Simulation summary

At the DFT (LDA) level, a 2D form of Sb2Te3 (isotropic in-plane strain of -1%) shows an ionization potential (IP) of 4.98 eV.
At the TPSS level, CuSe (Fm-3m, #225) (remark: doubtful: it includes the strain energy of another functional's geometry) shows a total-energy difference E − E_P63/mmc of -1.56 meV/atom.
At the DFT-r2SCAN level, PbSrHf2O6 (Amm2, #38) shows a directionally averaged hole effective mass (harmonic mean) of 1.496 m_0.
At the PBE+D3(BJ) level, WMoS2Se2 (P-6m2, #187) shows a lowest zone-centre optic mode frequency (negative when imaginary) of 32.35 cm-1.
At the SevenNet-0 (machine-learned potential) level, Hf6C5N (P-3m1, #164) shows a V/N of 12.4 Å³ per atom.
According to DFT (LDA), Al2InGaO6 (P-3m1, #164) (uniaxial [0001] strain of +2.25%) has a calculated E_gap of 2.79 eV.
At the optB88-vdW level, Zn3S2Se (P3m1, #156) (+1.5% isotropic strain within the (0001) plane) shows an electron band mass of 0.14 m_0.
According to PBE+D3(BJ), TiSnS4 (P-3m1, #164) (+1.6% biaxial strain parallel to (0001), zero out-of-plane strain) has an energy relative to the unstrained structure of 5.029 meV/atom and a mean in-plane normal stress in the tension-positive convention of 2.559 GPa.
According to HSE06@PBE, alpha-Ga2O3 (R-3c, #167) (+3% biaxial strain parallel to (0001), zero out-of-plane strain) has a calculated E_gap of 3.64 eV. In experiments on unstrained Ga2O3 (α, corundum, R-3c), the band gap is 5.1 eV.
According to DFT-PBE, Sc3Fe4Ge2Si2 (Immm, #71) has a net magnetic moment μ of 0.00 μB/atom.
According to DFT-PBE, BaCoSO (Cmcm) has a unit-cell parameter a of 3.985 Å, a lattice parameter b of 12.72 Å, a unit-cell parameter c of 6.151 Å, a mass density of 5.203 g/cm^3 and an average nearest-neighbor distance of 2.273 Å. In the lab, BaCoSO (Cmcm) shows a = 3.988, b = 12.755, c = 6.107 Å (X-ray powder diffraction, on the paper's own axes).
At the rev-vdW-DF2 level, SnSi4C5 (P3m1) shows an electron band mass of 0.39 m_0.
At the WC level, NiAs-type PtBi shows a V/N of 22.8 Å³ per atom. Experimentally, it has a volume of 22.13 Å³/atom (diffraction).
According to PW91+SOC, B2 TiPt (Pm-3m) has a DOS near E_F (about ±0.2 eV) of 1.461 states/eV per atom and an average v_F of 3.517 10⁵ m/s.
According to r²SCAN+rVV10, Ag5PdSn2 (Pmm2, #25) has a DOS near E_F (about ±0.2 eV) of 0.274 states/eV per atom.
According to MACE-MPA-0 (machine-learned potential), NiCo5Pd2 (P3m1, #156) (+3% isotropic strain within the (0001) plane) has an energy relative to the unstrained structure of 23.04 meV/atom and a mean in-plane normal stress in the tension-positive convention of 9.285 GPa.
According to CHGNet 0.3.0 (machine-learned potential), Sc2YAlAs4 (Pmmm, #47) (pressure: 5 GPa) has a V/N of 20.4 Å³ per atom.
At the AM05 level, VGeAl (Fdd2, #43) shows a DOS near E_F (about ±0.2 eV) of 0.424 states/eV per atom.
According to DFT-r2SCAN, ordered Cd0.5Zn0.5S (Ima2, #46) has a directionally averaged hole effective mass (harmonic mean) of 0.416 m_0.
According to DFT-PBE, ordered TiSi0.5Ge0.5 (Pmmm, #47) (-1.5% isotropic strain within the (001) plane) has a V/N of 15.5 Å³ per atom.
At the HSE03 level, Cd2SnMgO4 (P4mm) (at 10 GPa) shows a calculated lowest direct bandgap of 1.872 eV.
According to DFT-PBEsol, Ta2NbW2C5 (C2/m, #12) has a V/N of 10.7 Å³ per atom.
At the DFT-HSE06 level, a 2D form of TiSSe (remark: doubtful: the step to a band edge, which was taken from another method's bands, may not hold here) shows an electron work function of 5.21 eV.
According to PET-OMat-S (machine-learned potential), ordered In0.5Ga0.5Bi (P3m1, #156) (remark: without LO-TO splitting) has a highest-frequency Γ mode without LO–TO splitting of 158 cm-1.